Simulation summary

Hg2Cd3S3Te2 [I-4m2], under uniaxial strain of -1.2% in the [001] direction by SOGGA11 -> theoretical lowest direct band-gap energy E_dir 0.840 eV
C2H4O2SSe [Pc], external pressure of 6 GPa by RS-DDH -> theoretical lowest direct band-gap energy E_dir 5.114 eV
GeSiO4 [I41md], +1.5% equibiaxial strain in (001) by PET-OMAD-S (machine-learned potential) -> strain energy 4.724 meV/atom, average in-plane normal stress (+ tensile, − compressive) 5.647 GPa
CoNa2S2 [Ibam] by HISS (remark: doubtful: it relaxed to a cell whose proportions differ from the given one's by over 8%) -> theoretical band gap 3.0 eV
GaZn2LiS4 [I-42m], -2.4% equibiaxial strain in (100) by B1WC -> theoretical lowest direct band-gap energy E_dir 3.588 eV
NiAs-type zirconium monotelluride [P63/mmc] by r²SCAN -> average volume per atom 24 Å³ per atom; vs measured: volume = 22.75 Å³/atom (diffraction)
CoCuLuP2 [I-4m2], fixed LaCuCoP2 cell by PBEsol -> D(E) averaged from about 0.2 eV below to about 0.2 eV above E_F 0.375 states/eV per atom
NpP2 [P4/nmm] by PET-OMat-S (machine-learned potential) -> formation energy -0.7 eV/atom
C18H12N2S2 [P-1] by r²SCAN+D3(BJ) (remark: doubtful) -> lattice constant a 3.789 angstrom
Sn2TaS3Se3 [P3m1], fixed TaPt2S3Se3 cell by optB88-vdW -> D(E) averaged from about 0.2 eV below to about 0.2 eV above E_F 0.235 states/eV per atom
Cu4BaSe3 [Cmcm], +3% equibiaxial strain in (100) by SevenNet-0 (machine-learned potential) -> strain energy 8.163 meV/atom, average in-plane normal stress (+ tensile, − compressive) 2.126 GPa
NiCo [Pmma], external pressure of 5 GPa by EAM (force field) -> average volume per atom 11 Å³ per atom